## orthorhombic B<sub>3</sub>P<sub>2</sub>Sb (Imm2), at 6 GPa
DFT (r2SCAN) results
unit-cell edge length a: 3.316 Å
cell parameter along the b axis: 9.968 Å
unit-cell parameter c: 4.721 Å
mass per unit volume: 4.600 g/cm^3
mean nearest-neighbour distance: 1.975 Å
shortest B nearest-neighbour distance: 1.928 Å

## ScInZnSe3 (Cmcm), +2% biaxial strain in the (010) plane
DFT (r2SCAN) results
unit-cell edge length a: 4.018 Å
cell parameter along the b axis: 14.28 Å
unit-cell parameter c: 10.64 Å
mass per unit volume: 5.027 g/cm^3
mean nearest-neighbour distance: 2.637 Å
shortest Se nearest-neighbour distance: 2.425 Å

## SnBrI3 (P21)
rVV10 results
unit-cell edge length a: 7.105 Å
cell parameter along the b axis: 7.111 Å
unit-cell parameter c: 8.469 Å
mass per unit volume: 4.498 g/cm^3
mean nearest-neighbour distance: 2.656 Å
β angle of the conventional unit cell: 91.50 degrees

## Pt2Mo-type VNi<sub>2</sub>, +1.6% biaxial strain in the (010) plane
DFT (r2SCAN) results
unit-cell edge length a: 2.543 Å
cell parameter along the b axis: 3.454 Å
unit-cell parameter c: 7.657 Å
mass per unit volume: 8.314 g/cm^3
mean nearest-neighbour distance: 2.494 Å
shortest Ni nearest-neighbour distance: 2.492 Å
experiment: VNi2 (Immm): a = 2.559, b = 3.549, c = 7.641 Å (diffraction, on the paper's own axes)

## orthorhombic LaYRu<sub>2</sub>Co<sub>2</sub>B<sub>4</sub> (C222), -0.75% uniaxial strain along [100]
DFT (r2SCAN) results
unit-cell edge length a: 5.291 Å
cell parameter along the b axis: 9.805 Å
unit-cell parameter c: 5.341 Å
mass per unit volume: 7.083 g/cm^3
mean nearest-neighbour distance: 2.253 Å
shortest Co nearest-neighbour distance: 2.043 Å

## orthorhombic Al<sub>3</sub>N<sub>2</sub>P (Imm2), +1.6% biaxial strain in the (001) plane
DFT (r2SCAN) results
unit-cell edge length a: 3.376 Å
cell parameter along the b axis: 10.24 Å
unit-cell parameter c: 4.595 Å
mass per unit volume: 2.925 g/cm^3
mean nearest-neighbour distance: 1.977 Å
shortest Al nearest-neighbour distance: 1.908 Å

## monoclinic NbSe<sub>2</sub>I<sub>2</sub> (C2/m)
HSE06+D3 results
unit-cell edge length a: 7.120 Å
cell parameter along the b axis: 11.99 Å
unit-cell parameter c: 7.633 Å
mass per unit volume: 5.494 g/cm^3
mean nearest-neighbour distance: 2.613 Å
β angle of the conventional unit cell: 110.6 degrees

## triclinic Ag<sub>2</sub>BeGeSeTe<sub>3</sub> (P1, no. 1), +1.5% isotropic strain within the (001) plane
hybrid DFT (HSE06) results
unit-cell edge length a: 6.250 Å
cell parameter along the b axis: 6.349 Å
unit-cell parameter c: 7.054 Å
mass per unit volume: 5.728 g/cm^3
mean nearest-neighbour distance: 2.461 Å
shortest Ag nearest-neighbour distance: 2.710 Å

## orthorhombic ordered AlAs<sub>0.25</sub>Sb<sub>0.75</sub> (Pmm2)
hybrid DFT (HSE06) results
unit-cell edge length a: 4.278 Å
cell parameter along the b axis: 8.563 Å
unit-cell parameter c: 6.034 Å
mass per unit volume: 4.118 g/cm^3
mean nearest-neighbour distance: 2.573 Å

## SrB2S4 (Cccm)
DFT (r2SCAN) results
unit-cell edge length a: 5.201 Å
cell parameter along the b axis: 10.26 Å
unit-cell parameter c: 10.29 Å
mass per unit volume: 2.872 g/cm^3
mean nearest-neighbour distance: 2.095 Å

## VW2N3 (R32)
DFT (r2SCAN) results
unit-cell edge length a: 4.893 Å
unit-cell parameter c: 8.370 Å
mass per unit volume: 13.22 g/cm^3
mean nearest-neighbour distance: 2.133 Å

## tetragonal LaRu<sub>2</sub>SiAs (I4mm), at 4 GPa
DFT (r2SCAN) results
unit-cell edge length a: 4.194 Å
unit-cell parameter c: 10.04 Å
mass per unit volume: 8.350 g/cm^3
mean nearest-neighbour distance: 2.549 Å
shortest La nearest-neighbour distance: 3.235 Å
longest La bond length in the first coordination shell: 4.194 Å

## PtPd (I41/amd)
DFT (r2SCAN) results
unit-cell edge length a: 3.939 Å
unit-cell parameter c: 7.765 Å
mass per unit volume: 16.62 g/cm^3
mean nearest-neighbour distance: 2.765 Å

## trigonal ordered Ga<sub>0.5</sub>Al<sub>2.5</sub>N<sub>2</sub>P (P3m1), at 4.5 GPa
DFT (r2SCAN) results
unit-cell edge length a: 3.305 Å
unit-cell parameter c: 16.37 Å
mass per unit volume: 3.459 g/cm^3
mean nearest-neighbour distance: 1.961 Å
shortest Ga nearest-neighbour distance: 1.961 Å
longest Ga bond length in the first coordination shell: 2.188 Å

## ScCuSe2 (Pnma)
DFT (r2SCAN) results
unit-cell edge length a: 13.34 Å
cell parameter along the b axis: 3.919 Å
unit-cell parameter c: 6.359 Å
mass per unit volume: 5.323 g/cm^3
mean nearest-neighbour distance: 2.458 Å
experiment: ScCuSe2 (trigonal, P-3): density = 5.39 g/cm³ (X-ray)

## 2H-ZnS, +2.25% uniaxial strain along [1-100]
DFT (r2SCAN) results
unit-cell edge length a: 3.861 Å
unit-cell parameter c: 6.217 Å
mass per unit volume: 4.094 g/cm^3
mean nearest-neighbour distance: 2.339 Å
shortest Zn nearest-neighbour distance: 2.339 Å
longest Zn bond length in the first coordination shell: 2.350 Å
experiment: unstrained ZnS (wurtzite 2H, P63mc): density = 4.09 g/cm³ (X-ray density); unstrained ZnS (wurtzite, P63mc): a = 3.814, c = 6.257 Å

## ScHfMo4 (F-43m)
DFT (r2SCAN) results
unit-cell edge length a: 7.555 Å
mass per unit volume: 9.354 g/cm^3
mean nearest-neighbour distance: 2.822 Å
shortest Sc nearest-neighbour distance: 3.132 Å
longest Sc bond length in the first coordination shell: 3.271 Å

## TaNbFe (Imma)
DFT (r2SCAN) results
unit-cell edge length a: 5.223 Å
cell parameter along the b axis: 5.341 Å
unit-cell parameter c: 6.681 Å
mass per unit volume: 11.75 g/cm^3
mean nearest-neighbour distance: 2.588 Å

## Ti4SnPN2 (P-6m2)
DFT (r2SCAN) results
unit-cell edge length a: 3.135 Å
unit-cell parameter c: 12.45 Å
mass per unit volume: 5.785 g/cm^3
mean nearest-neighbour distance: 2.264 Å

## rhombohedral WS<sub>2</sub>, -1.2% biaxial strain in the (0001) plane
rev-vdW-DF2 results
unit-cell edge length a: 3.136 Å
unit-cell parameter c: 18.67 Å
mass per unit volume: 7.769 g/cm^3
mean nearest-neighbour distance: 2.410 Å
shortest W nearest-neighbour distance: 2.409 Å
longest W bond length in the first coordination shell: 2.410 Å
experiment: unstrained WS2 (3R, R3m): density = 7.73 g/cm³; unstrained WS2 (R3m): a = 3.158, c = 18.49 Å (diffraction)

## tetragonal KCoO<sub>2</sub> (P4/nmm), -1% biaxial strain in the (001) plane
hybrid DFT (HSE06) results
remark: not the ground state
unit-cell edge length a: 3.768 Å
unit-cell parameter c: 8.076 Å
mass per unit volume: 3.767 g/cm^3
mean nearest-neighbour distance: 2.039 Å
shortest O nearest-neighbour distance: 1.722 Å
longest O bond length in the first coordination shell: 2.029 Å
experiment: unstrained KCoO2 (P4/nmm): a = 3.811, c = 7.908 Å (diffraction); unstrained KCoO2 (tetragonal, P4/nmm): density = 3.65 g/cm³ (powder, directly measured, not X-ray density)

## tetragonal NaAg<sub>4</sub>Br<sub>5</sub> (I4/mmm), -1.6% biaxial strain in the (001) plane
hybrid DFT (HSE06) results
unit-cell edge length a: 4.077 Å
unit-cell parameter c: 29.76 Å
mass per unit volume: 5.734 g/cm^3
mean nearest-neighbour distance: 2.883 Å
shortest Ag nearest-neighbour distance: 2.883 Å
longest Ag bond length in the first coordination shell: 2.977 Å

## trigonal Al<sub>2</sub>B<sub>6</sub>N<sub>5</sub>P<sub>3</sub> (P3m1), -1.5% biaxial strain in the (0001) plane
DFT (r2SCAN) results
unit-cell edge length a: 2.909 Å
unit-cell parameter c: 19.77 Å
mass per unit volume: 3.230 g/cm^3
mean nearest-neighbour distance: 1.699 Å
shortest N nearest-neighbour distance: 1.560 Å
longest N bond length in the first coordination shell: 1.875 Å

## Li2TlI3 (P-4m2), at 4 GPa
DFT (r2SCAN) results
unit-cell edge length a: 4.132 Å
unit-cell parameter c: 10.38 Å
mass per unit volume: 5.612 g/cm^3
mean nearest-neighbour distance: 2.769 Å
shortest I nearest-neighbour distance: 2.607 Å
longest I bond length in the first coordination shell: 2.635 Å

## Al6Si5 (R-3c)
hybrid DFT (HSE06) results
unit-cell edge length a: 11.28 Å
unit-cell parameter c: 11.47 Å
mass per unit volume: 2.381 g/cm^3
mean nearest-neighbour distance: 2.458 Å
shortest Si nearest-neighbour distance: 2.371 Å
longest Si bond length in the first coordination shell: 2.597 Å

## tetragonal Ni<sub>6</sub>Zn<sub>2</sub>N (P4/mmm)
DFT (r2SCAN) results
unit-cell edge length a: 3.687 Å
unit-cell parameter c: 7.024 Å
mass per unit volume: 8.640 g/cm^3
mean nearest-neighbour distance: 2.128 Å

## BeCdSn2SbAs3 (Cm)
DFT (r2SCAN) results
unit-cell edge length a: 8.508 Å
cell parameter along the b axis: 8.516 Å
unit-cell parameter c: 7.202 Å
mass per unit volume: 5.524 g/cm^3
mean nearest-neighbour distance: 2.428 Å
β angle of the conventional unit cell: 125.6 degrees

## wurtzite BeO (P63mc), -1% uniaxial strain along [1-100]
DFT (r2SCAN) results
unit-cell edge length a: 2.672 Å
unit-cell parameter c: 4.375 Å
mass per unit volume: 3.051 g/cm^3
mean nearest-neighbour distance: 1.634 Å
shortest Be nearest-neighbour distance: 1.634 Å
longest Be bond length in the first coordination shell: 1.650 Å
experiment: unstrained BeO (P63mc): density = 3.02 g/cm³ (theoretical density); unstrained BeO (wurtzite, P63mc): a = 2.698, c = 4.38 Å (298 K)

## GaAl4N5 (R3m), at 8 GPa
DFT (r2SCAN) results
unit-cell edge length a: 3.071 Å
unit-cell parameter c: 37.62 Å
mass per unit volume: 4.016 g/cm^3
mean nearest-neighbour distance: 1.871 Å
shortest Ga nearest-neighbour distance: 1.904 Å
longest Ga bond length in the first coordination shell: 1.935 Å

## tetragonal Fe<sub>3</sub>GaSi<sub>2</sub> (P4/mmm)
DFT (r2SCAN) results
unit-cell edge length a: 2.753 Å
unit-cell parameter c: 8.403 Å
mass per unit volume: 7.652 g/cm^3
mean nearest-neighbour distance: 2.367 Å
average nearest-neighbor distance around Ga (CN = 14): 2.605 Å

## rhombohedral CaCl<sub>2</sub> (R-3m)
r2SCAN+D3(BJ) results
unit-cell edge length a: 4.091 Å
unit-cell parameter c: 34.14 Å
mass per unit volume: 2.234 g/cm^3
mean nearest-neighbour distance: 2.741 Å
average nearest-neighbor distance around Cl (CN = 3): 2.741 Å
experiment: CaCl2 (Pnnm): density = 2.15 g/cm³ (given as specific gravity)

## KAu2PSe4 (I222), at 3 GPa
hybrid DFT (HSE06) results
unit-cell edge length a: 6.416 Å
cell parameter along the b axis: 7.829 Å
unit-cell parameter c: 8.133 Å
mass per unit volume: 6.340 g/cm^3
mean nearest-neighbour distance: 2.413 Å
shortest P nearest-neighbour distance: 2.217 Å